Calculated properties

Calculations on K2LiSb (F-43m) with MVS yield a computed band gap of 2.56 eV.

Calculations on LaRuGe (P4/nmm, No. 129) with HISS yield a computed band gap of 0.00 eV.

With HSE06, we obtain for GaAl$_2$As$_2$Sb (I$\bar{4}$m2, No. 119) (P = 1.5 GPa) a computed band gap of 1.78 eV.

With PBEsol+D3(BJ), we obtain for InGaP$_2$ (P3m1, No. 156) a computed band gap of 0.71 eV. When InGaP2 (phase not stated) is measured, the band gap is 1.83 eV (p-type).

With HSE12, we obtain for Mo5W3 (P4/mmm) (on the lattice of Ta5W3) a computed band gap of 0.00 eV.

With r2SCAN+SOC, we obtain for ZnGePAs (I2$_1$2$_1$2$_1$, No. 24) a computed band gap of 1.14 eV.

With LDA, we obtain for tetragonal platinum(II) sulfide ((110) plane strained biaxially by -1.6%) a computed band gap of 0.48 eV. Measurements on unstrained PtS (P42/mmc) find a band gap of 1.4 eV (powder, diffuse reflectance).

Calculations on calcium metavanadate (C2/m, No. 12) (uniaxially strained by -1% along [001]) with TPSSh yield a computed band gap of 3.89 eV.